DFT results

Ti3ReAu2 (P4/mmm) / HSE06 (remark: without LO-TO splitting) / maximum zone-center phonon frequency (no LO-TO splitting): 309 1/cm
MnNi7 (Fm-3m), -2.25% biaxial strain in the (001) plane / HSE06 / computed electronic band gap: 0.00 eV
TaWAl (Fmm2) / r2SCAN+SOC / formation energy: -0.11 eV per atom
ScCo2Hf (Fm-3m) / HSE06 / formation energy: -0.54 eV per atom
CaLa2GeO (P4/mmm) / r2SCAN / computed electronic band gap: 0.00 eV
ZnGa2O4 spinel, uniaxial [111] strain of -1% / GFN1-xTB (tight binding) / average volume per atom: 11.6 Å^3/atom
ordered In0.75Ga0.125Al0.125P (R3m) / PBEsol / formation energy: -0.26 eV per atom
Cu4HfTe4 (I-42m) / PET-OMAD-S (machine-learned potential) / formation energy: -0.24 eV per atom
BaZn2AgGe (I4mm) / r2SCAN / formation energy: -0.33 eV per atom
Ga2BP3 (Cmc21), +1.5% uniaxial strain along [010], other dimensions held / PBEsol (remark: doubtful) / one-third of the trace of the high-frequency dielectric tensor: 11.04 / mean long-wavelength refractive index: 3.322
Cu2HgGeTe2SSe (Cm) / LDA / computed electronic band gap: 0.00 eV
MgGa2Se2Te2 (C2) / MACE-MPA-0 (machine-learned potential) / Hill shear modulus: 16.59 GPa / modulus of elasticity (Hill average): 42.45 GPa / Poisson's ratio (Voigt–Reuss–Hill average): 0.279 / aggregate compressional wave velocity VP: 3.441 km s⁻¹ / isotropic aggregate VS: 1.904 km s⁻¹ / Debye temperature (elastic): 203.5 K
ZrHgS2 (R-3m) / r2SCAN / formation energy: -1.33 eV per atom
WP2 (Cmc21), +6.75% shear strain between [010] and [100] / PBEsol / computed electronic band gap: 0.00 eV; vs expt.: unstrained WP2 (Cmc21): band gap = 0 eV (a metal, no gap)
Co2B (I4/mcm), +1.6% biaxial strain parallel to (001), zero out-of-plane strain / PBEsol / electronic DOS in a window of about ±0.2 eV centered on the Fermi energy: 1.133 states/eV per atom / spin polarization P close to the Fermi level: -52.07 % / highest spin moment of any atom: 1.022 Bohr magnetons / strain energy: 9.256 meV/atom / avg. in-plane stress (+ = tension): 10.27 GPa; vs expt.: unstrained Co2B (I4/mcm): ordered moment = 0.81 μB (single crystal, for Co, magnetometry)
NbS2IBr (P-1), at the lattice parameters of NbSe2IBr / rVV10 / lowest zone-center optical phonon frequency (negative if imaginary): 54.91 1/cm
ordered W0.5Mo0.5Ge0.5Si1.5 (Amm2) / LDA / electronic DOS in a window of about ±0.2 eV centered on the Fermi energy: 0.103 states/eV per atom
La2FeAlO6 (I4/m), (001) in-plane biaxial strain of -1.5% / HSE06 (remark: not the ground state) / lowest zone-center optical phonon frequency (negative if imaginary): -51.76 1/cm
TaCuCo4 (F-43m) / HSE06 / electronic DOS in a window of about ±0.2 eV centered on the Fermi energy: 0.408 states/eV per atom / spin polarization P close to the Fermi level: -34.24 % / highest spin moment of any atom: 1.951 Bohr magnetons
Mg3Zn3Se5Te (P3m1) / PBEsol (remark: doubtful) / low-frequency dielectric constant: 9.1
PbHg2Zn2Se5 (I-4m2) / HSEsol / average volume per atom: 27.5 Å^3/atom
Ba2AlTaO6 (Fm-3m) / HSE06 / average volume per atom: 12.6 Å^3/atom
HfNbRuCu (Pmmm) / PBEsol (remark: without LO-TO splitting) / maximum zone-center phonon frequency (no LO-TO splitting): 214 1/cm
Li3PSe4 (P-43m) / DD-r2SCANH / computed smallest valence-to-conduction band gap at the same k-point: 4.500 eV